DFT results

With r2SCAN+rVV10, we obtain for Ti2TaNbCo12 (P4/mmm) a density of states N(E) averaged over approximately EF ± 0.4 eV of 1.006 states/eV per atom. Calculations on Sc5HfN5 (C2/m) (at 9 GPa) with HSE06 yield a density of states N(E) averaged over approximately EF ± 0.4 eV of 0.220 states/eV per atom. Calculations on Zr4S2Se5Te (P3m1) (under biaxial strain of -0.5% in the (0001) plane) with r2SCAN+D3(BJ) yield a density of states N(E) averaged over approximately EF ± 0.4 eV of 0.191 states/eV per atom, a strain energy of 0.603 meV/atom and an average in-plane stress (tensile positive) of -0.646 GPa. Calculations on Cr2FeS4 (Fd-3m) (+1% strain applied along the [001] axis) with PBEsol yield a density of states N(E) averaged over approximately EF ± 0.4 eV of 0.518 states/eV per atom, a spin polarization around the Fermi energy of 78.96 %, a maximum local spin moment of 2.821 μ_B, a strain energy of 0.495 meV/atom and a uniaxial stress (tension positive) of 1.025 GPa. Measurements on Cr2FeS4 (Fd-3m) find an ordered moment of 3.69 μB (for Fe, at 4 K, by neutron diffraction, on a powder). Calculations on NbTe2 (P63/mmc) (under biaxial strain of +1% in the (0001) plane) with HSE06+D3(BJ) yield a density of states N(E) averaged over approximately EF ± 0.4 eV of 0.556 states/eV per atom. With mTASK, we obtain for GaV3C2 (P63/mmc) a density of states N(E) averaged over approximately EF ± 0.4 eV of 0.461 states/eV per atom. With r2SCAN, we obtain for Nb2WHfO8 (Cmmm) (on the lattice of Nb2WTiO8) a density of states N(E) averaged over approximately EF ± 0.4 eV of 0.426 states/eV per atom. Calculations on Zn6Cu4PdNi (I4/mmm) with vdW-DF3-opt1 yield a density of states N(E) averaged over approximately EF ± 0.4 eV of 0.326 states/eV per atom. With HSE06, we obtain for Y6As2P3Te (C2/m) a density of states N(E) averaged over approximately EF ± 0.4 eV of 0.172 states/eV per atom. Calculations on Al6Ag6WMoTi2 (Fmmm) (-1.2% strain applied along the [010] axis) with PBEsol yield a density of states N(E) averaged over approximately EF ± 0.4 eV of 0.710 states/eV per atom, a strain energy of 1.041 meV/atom and a uniaxial stress (tension positive) of -1.574 GPa. Calculations on La6GeTe3S2 (C2/m) (uniaxially strained by +2.4% along [010], zero transverse strain) with HSE12s+SOC yield a density of states N(E) averaged over approximately EF ± 0.4 eV of 0.391 states/eV per atom. With PBEsol, we obtain for Ru3NbO8 (C2/m) (under biaxial strain of -1% in the (001) plane) a density of states N(E) averaged over approximately EF ± 0.4 eV of 0.710 states/eV per atom, a strain energy of 1.571 meV/atom and an average in-plane stress (tensile positive) of -1.856 GPa. With vdW-DF-C09, we obtain for Ca7Bi3O2 (I4/mmm) (on the lattice of Sr7Bi3O2) a density of states N(E) averaged over approximately EF ± 0.4 eV of 0.515 states/eV per atom. With PBEsol, we obtain for Ta4V3 (R-3) a density of states N(E) averaged over approximately EF ± 0.4 eV of 1.515 states/eV per atom. With r2SCAN+D3(BJ), we obtain for 4Hb-TaS2 (+3% strain applied along the [1-100] axis) a density of states N(E) averaged over approximately EF ± 0.4 eV of 0.519 states/eV per atom, a strain energy of 9.363 meV/atom and a uniaxial stress (tension positive) of 5.090 GPa. With GFN1-xTB (tight binding), we obtain for SnGe3Si10 (R3m) (-1% biaxial strain in the (0001) plane) a density of states N(E) averaged over approximately EF ± 0.4 eV of 0.109 states/eV per atom. Calculations on HgSrBaGe (F-43m) with AM05 yield a density of states N(E) averaged over approximately EF ± 0.4 eV of 0.123 states/eV per atom. Calculations on NiCoCl6 (P-31m) with r2SCAN+rVV10 (remark: doubtful: the average over energy may be far from the value at the Fermi level itself, and can even change the other way) yield a density of states N(E) averaged over approximately EF ± 0.4 eV of 0.457 states/eV per atom. With HSE06, we obtain for MnPd8 (I4/mmm) (spins ferromagnetic) a density of states N(E) averaged over approximately EF ± 0.4 eV of 0.475 states/eV per atom, a spin polarization around the Fermi energy of -55.13 % and a maximum local spin moment of 4.437 μ_B. With r2SCAN+SOC, we obtain for Pd4W3V5 (I4mm) (I4mm chemical order, 50% hetero-pairs) a density of states N(E) averaged over approximately EF ± 0.4 eV of 0.761 states/eV per atom. With PBEsol, we obtain for Zr6C2O (P42/mnm) (lattice parameters set to Ti6C2O values) a density of states N(E) averaged over approximately EF ± 0.4 eV of 0.505 states/eV per atom. Calculations on Ni2PtFe3 (Pmma) with LDA yield a density of states N(E) averaged over approximately EF ± 0.4 eV of 0.984 states/eV per atom, a spin polarization around the Fermi energy of -15.39 % and a maximum local spin moment of 2.626 μ_B. Calculations on W3VSe8 (Imm2) with r2SCAN+rVV10 yield a density of states N(E) averaged over approximately EF ± 0.4 eV of 0.277 states/eV per atom. With rev-vdW-DF2, we obtain for SnVW2S8 (P3m1) a density of states N(E) averaged over approximately EF ± 0.4 eV of 0.420 states/eV per atom, a spin polarization around the Fermi energy of 17.55 % and a maximum local spin moment of 0.921 μ_B. Calculations on BiSb3S3 (R-3m) (+2% (0001) biaxial strain, out-of-plane dimension fixed) with HSE06+D3(BJ) yield a density of states N(E) averaged over approximately EF ± 0.4 eV of 0.072 states/eV per atom. With HLE17, we obtain for Sn2Ti3Hf (P-6m2) a density of states N(E) averaged over approximately EF ± 0.4 eV of 0.955 states/eV per atom. Calculations on Bi6Sn3SbAs2 (C2/m) with HSE06 yield a density of states N(E) averaged over approximately EF ± 0.4 eV of 0.485 states/eV per atom. With r2SCAN+rVV10, we obtain for Re2V2S3Te5 (P3m1) (lattice parameters set to Mo2Re2S3Te5 values) a density of states N(E) averaged over approximately EF ± 0.4 eV of 0.473 states/eV per atom and a spin polarization around the Fermi energy of 22.23 %. With PBEsol, we obtain for Au2Ba (Cmmm) a density of states N(E) averaged over approximately EF ± 0.4 eV of 0.392 states/eV per atom, a polycrystalline shear modulus in the Voigt-Reuss-Hill approximation of 18.75 GPa, a VRH-averaged elastic modulus E of 50.35 GPa, a ν_VRH of 0.343, a longitudinal sound velocity vl (polycrystalline) of 2.690 km s⁻¹ and a S-wave velocity of the polycrystalline material of 1.316 km s⁻¹. Calculations on Ni12Fe3Mn (P4/mmm) with PBEsol yield a density of states N(E) averaged over approximately EF ± 0.4 eV of 0.847 states/eV per atom, a spin polarization around the Fermi energy of -38.39 %, a polycrystalline shear modulus in the Voigt-Reuss-Hill approximation of 111.4 GPa, a VRH-averaged elastic modulus E of 286.1 GPa, an elastic stiffness coefficient c11 of 311.8 GPa and an elastic stiffness coefficient c12 of 172.2 GPa. With LDA, we obtain for HfRhP (Pnma) (+3% biaxial strain in the (001) plane) (remark: doubtful) a density of states N(E) averaged over approximately EF ± 0.4 eV of 0.258 states/eV per atom. With vdW-DF-cx, we obtain for Li9Mg2CdO3 (P-3m1) a density of states N(E) averaged over approximately EF ± 0.4 eV of 0.395 states/eV per atom.